First-principles data

formula; space group; experimental value; theory; remark; mean atomic volume [Å3/atom]
YTi2Rh3; P4/mmm; -; DFT (LDA); -; 15.7
NiSn; P6_3/mmc; volume 18.18 Å³/atom (diffraction); DFT-HSE06; -; 16.9
AgGaTe2O8; C2/m; -; r2SCAN50; -; 13.9
ZrS2; P6_3mc; -; rVV10; -; 23.4
Y3SeS2; P-3m1; -; GAM; -; 22.7
MnAuGa; P63/mmc; -; DFT-PBEsol; -; 15.2
Fr2CdH4; I4/mmm; -; PET-MAD-S 1.6+D3(BJ) (machine-learned potential); doubtful: it relaxed to a cell whose proportions differ from the given one's by over 8%; 23.8
CoNiW2As4; P-3m1; -; DFT-PBEsol; -; 14.7
Zr4NiSn; I422; -; vdW-DF3-opt2; -; 20.4
NbV2Mn3Al6; Imm2; -; HISS; -; 12.8
LaMo2C2; I4/mmm; -; DFT-HSE06; -; 15.0
Cd3HgSeTe3; R3m; -; vdW-DF2; -; 38.0